Computed values

Formula	Symmetry	Functional	K$_{0}$ [GPa]	experimental value
YAu3Zn2	Cmmm	r²SCAN	119	-
Ag3AlSb2S6	R-3	r²SCAN+rVV10	43	-
lutetium oxide hydroxide	#62	r²SCAN	96	-
W$_{8}$PdCu$_{8}$Ba$_{15}$O$_{48}$	#25	r²SCAN+U	118	-
NbTa$_{2}$C$_{3}$	#63	r²SCAN	329	-
ThTe$_{4}$	#124	r²SCAN+rVV10	24	-
Al$_{6}$Au$_{5}$O$_{12}$	#189	r²SCAN	174	-
antimony selenide bromide	#160	r²SCAN+rVV10	25	-
Pd$_{2}$NiTi	#63	r²SCAN	201	-
V$_{2}$Cr$_{2}$AlLiO$_{8}$	#44	r²SCAN+U	172	-
Mn$_{8}$Ca$_{7}$Si$_{17}$O$_{48}$	#1	r²SCAN+U	92	-
magnesium dioxide	#205	r²SCAN	143	-
Rh$_{8}$Mg$_{2}$CsGe$_{2}$As$_{3}$	#123	r²SCAN	84	-
ZnAl4As2Se4	C222	r²SCAN+rVV10	56	-
ReMo$_{7}$W	#12	r²SCAN	288	-
GeNb3S6	R-3c	r²SCAN+rVV10	70	-
VSbO$_{5}$	#52	r²SCAN	60	-
Zr$_{3}$O	#12	r²SCAN	136	-
GeSi2O6	C2/c	r²SCAN	25	-
Pb$_{2}$InCu	#140	r²SCAN	53	-
HfRh	Cmcm	r²SCAN	184	-
MgTa2O6	Pbcn	r²SCAN	155	MgTa2O6 (P42/mnm): bulk modulus 205.8 GPa (powder, high-pressure synchrotron X-ray diffraction)
Y2BiScO6	R-3	r²SCAN	129	-
AlAu	#14	r²SCAN	100	-
ditantalum pentoxide	#12	r²SCAN	118	-
TaIn$_{2}$ScO$_{6}$	#149	r²SCAN	101	-
La$_{3}$NTe$_{3}$	#62	r²SCAN+rVV10	47	-
BaHfAs2	R-3m	r²SCAN+rVV10	72	-
RuTh$_{3}$SrS$_{3}$	#123	r²SCAN+rVV10	89	-
Ba2AlNbO6	Fm-3m	r²SCAN	175	-
K3Cu2Au11	C2/m	r²SCAN	83	-
Ti$_{8}$In$_{3}$O$_{17}$	#12	r²SCAN	124	-